Computed values

Al₅Au₂Sr (space group #71), (103) face by DFT (r2SCAN) => r²SCAN adsorption energy of F -2.267 eV
ordered GaAs₀.₈₇₅P₀.₁₂₅ (space group #216) by DFT (r2SCAN) => atomic volume 22.4 Å3/atom
Pd₂Th₃Ge₄ (space group #12) by DFT (r2SCAN) => atomic volume 22.0 Å3/atom
ordered Mg₀.₂₅Hg₀.₂₅Cd₀.₅Se (space group #121), (102) face by DFT (r2SCAN) => surface energy per unit area 0.36 J m⁻²
Al₂Ag₄Ca (space group #139), (110) face by DFT (r2SCAN) => H₂O adsorption energy (r2SCAN) -0.88 eV, NH₃ adsorption energy (r2SCAN) -0.93 eV, ΔEad(H₂O) − ΔEad(NH₃) from DFT with r²SCAN 0.051 eV
In₂Ir₂La (space group #129), face: (0 0 1) by DFT (r2SCAN) => average surface energy of the equilibrium crystal shape 1.03 J m⁻², percentage of total facet area from the dominant form in the equilibrium morphology 28 %, particle flatness (Wulff model) 1, crystal elongation from the Wulff construction 1.18, sphericity of the equilibrium crystal shape 0.97, E_f of a 5 nm nanoparticle -0.313 eV atom⁻¹
V₅Si₃B (space group #193) by DFT (r2SCAN) => total magnetic moment per atom 0.00 μB per atom
Pd4GeAs (space group Pnma) by DFT (r2SCAN) => lowest E_f (antisite pair) 0.18 eV
ScBiTe₃ (space group #160) by DFT (r2SCAN) => ε∞ (r2SCAN) 13.80
Y₄As₃ (space group #166) by r2SCAN+D4 => atomic volume 26.6 Å3/atom
Rb₂N₃Br (space group #127) by r2SCAN+rVV10 => total magnetic moment per atom 0.00 μB per atom
PbGeS₂ (space group #14) by HSE06+D3 => total magnetic moment per atom 0.00 μB per atom
AlGaZnO₄ (space group #74) by r2SCAN for the defects, against the other code's G0W0 band edges => p-type doping limit above the G0W0 VBM 2.73 eV, n-type pinning energy below the G0W0 conduction band minimum 0.41 eV
Al₃Au₂Nd (space group #191) by DFT (r2SCAN) => mass per unit volume 8.95 g cm⁻³, energy above the lowest-energy combination of other phases 43 meV atom⁻¹, Fermi-level density of states 0.27 per eV per atom
InGa2Te3 (space group C2/m) by hybrid DFT (HSE06) => calculated VBM–CBM gap 1.86 eV
InGaN2 (space group Pna21) by the study of doping limits (r2SCAN+rVV10, against HSE06's band edges) => lowest Fermi level attainable by p-type doping, referenced to the VBM 0.04 eV, n-type Fermi-level limit below EC -1.91 eV
CrFe4 (space group Fmmm), (001) surface by DFT (r2SCAN) => vacuum work function 4.80 eV
Ca2CdS3 (space group Fdd2) by DFT (r2SCAN) => vertical energy gap from the conduction band edge to the next band up 0.77 eV, closest approach in energy of the top valence band to the next lower band around the VBM 0.00 eV, mh* along the lightest direction 3.65 mₑ, magnitude of the exchange splitting of the valence band edge 0.00 eV, separation ΔE between the top valence band and the next lower band at the hole band edge 0.08 eV
BiTeCl (space group #186) by HSE06+D3 => calculated min. direct gap 1.71 eV, calculated band gap including spin-orbit coupling 0.66 eV, mass per unit volume 6.61 g cm⁻³, energy above the lowest-energy combination of other phases 1 meV atom⁻¹; vs experiment: band gap 0.7 eV (polar hexagonal layered, optical spectroscopy), band gap 0.77 eV (an absorption edge that doping may raise slightly, at 5 K, by infrared transmission, on thin flakes)
Ga₄GeSb₂Se (space group #121), interstitial nickel atom (Niᵢ) by r2SCAN, against HSE06's band edges => donor level below the CBM 0.42 eV, depth ΔE of the deepest defect level from the closer of Ec and Ev 0.24 eV
Zr2CuAl5 (space group P4/mmm) by r2SCAN, from the Fermi surface => average Drude plasma frequency 4.97 eV
AlLa₂Te (space group #63) by DFT (r2SCAN) => bulk elastic modulus 53 GPa
B1 MnO by r2SCAN+U => mass per unit volume 5.38 g cm⁻³, energy above the lowest-energy combination of other phases -60 meV atom⁻¹; vs experiment: density 5.37 g/cm³ (manganosite, cubic)
ThHfN2 (space group R-3m), (10-14) surface by the study of adsorption in HSE06 (starting from r2SCAN's structures) => HSE06 adsorption energy of H -0.74 eV, HSE06 adsorption energy of S -2.25 eV, ΔΔE_ads(H − S) from HSE06 hybrid DFT 1.50 eV